DFT results

compound; space group; functional; remark; result; expt.
Rb4LiAlO4; I222; HSE06; -; calculated bandgap 4.32 eV; -
RhOsO4; Cmmm; r2SCAN; -; "highest magnetic moment on any atom 0.20 μ_B; net magnetization 0.00 T; abs((N_↑ − N_↓)/(N_↑ + N_↓)) at E_F 0.0 %; energy gain of the FM state over the most stable alternative spin configuration -7.9 meV per magnetic atom"; -
CuMnBr4; P-1; r2SCAN+U+rVV10; -; volumetric mass density 4.94 g cm⁻³; -
Ba2BeB6O12; I-42m; r2SCAN; -; cell volume per atom 13.8 Å³ per atom; -
LiBeSb; F-43m; r2SCAN; -; "volumetric mass density 4.16 g cm⁻³; E_compound − E_competing phases 100 meV per atom"; -
Li3NiGa2; P3m1; r2SCAN; -; formation enthalpy -0.29 eV per atom; -
orthorhombic perovskite SrHfO3; Pnma; DD-r2SCANH with spin-orbit coupling; -; calculated bandgap 6.84 eV; SrHfO3 (Pnma): band gap 6.1 eV (film, spectroscopic ellipsometry)
AuScO2; R-3m; a learned potential, Reuss's bound at 300 K, on a structure that the potential relaxed and DFT didn't; -; K_R (300 K, MLIP) 140.5 GPa; -
CsFe3(SeO3)2F6; P-3m1; r2SCAN+U; the magnetic order is undecided; total magnetic moment per atom 0.28 μB/atom; -
Li6BN3; R-3m; HSE06; -; "calculated minimum direct band gap 1.69 eV; volumetric mass density 1.66 g cm⁻³; E_compound − E_competing phases 69 meV per atom"; -
Lu2CoMnO6; P21/c; r2SCAN+U; -; "volumetric mass density 8.72 g cm⁻³; E_compound − E_competing phases -4 meV per atom"; -
TlBF4; C2/c; r2SCAN+rVV10; -; "G-modulus 9 GPa; modulus of elasticity in tension 24 GPa"; -